{"compound": "rutile-type cobalt fluoride", "lab value": "formation enthalpy = -692 kJ/mol (single crystal, 298 K)", "method": "r²SCAN", "enthalpy of formation [eV/atom]": -2.26}
{"compound": "AuCu3-type YPd3", "lab value": "formation enthalpy = -316 kJ/mol (direct synthesis calorimetry)", "method": "r²SCAN", "enthalpy of formation [eV/atom]": -0.89}
{"compound": "SeCl4", "space_group": "C2/c", "lab value": "formation enthalpy = -188.3 kJ/mol (298 K)", "method": "BLYP", "remark": "it relaxed far from the starting structure", "enthalpy of formation [eV/atom]": -0.34}
{"compound": "CdCl2-type nickel(II) chloride", "lab value": "formation enthalpy = -305.33 kJ/mol (298.15 K)", "method": "r²SCAN+U+rVV10", "enthalpy of formation [eV/atom]": -1.04}
{"compound": "ScAg2", "space_group": "I4/mmm", "method": "vdW-DF3-opt2", "enthalpy of formation [eV/atom]": -0.34}
{"compound": "AsSeI", "space_group": "P21/c", "method": "r²SCAN", "enthalpy of formation [eV/atom]": -0.18}
{"compound": "MoPt", "space_group": "Pmma", "method": "B3LYP", "enthalpy of formation [eV/atom]": -0.33}
{"compound": "α-indium(I) chloride", "space_group": "P213", "lab value": "formation enthalpy = -186.2 kJ/mol, or -0.9649 eV/atom (298.15 K)", "method": "vdW-DF2", "enthalpy of formation [eV/atom]": -1.22}
{"compound": "PbCuAsS3", "space_group": "Pmn21", "method": "revPBE+D3", "enthalpy of formation [eV/atom]": -0.31}
{"compound": "Sr3Cu2Sc2O5S2", "space_group": "I4/mmm", "method": "r²SCAN", "enthalpy of formation [eV/atom]": -2.65}
{"compound": "B2 ScPt", "space_group": "Pm-3m", "lab value": "formation enthalpy = -209.6 kJ/mol, or -1.086 eV/atom", "method": "vdW-DF3-opt2", "enthalpy of formation [eV/atom]": -1.26}
{"compound": "Cs2Hg6S7", "space_group": "P42nm", "method": "rev-vdW-DF2", "enthalpy of formation [eV/atom]": -0.45}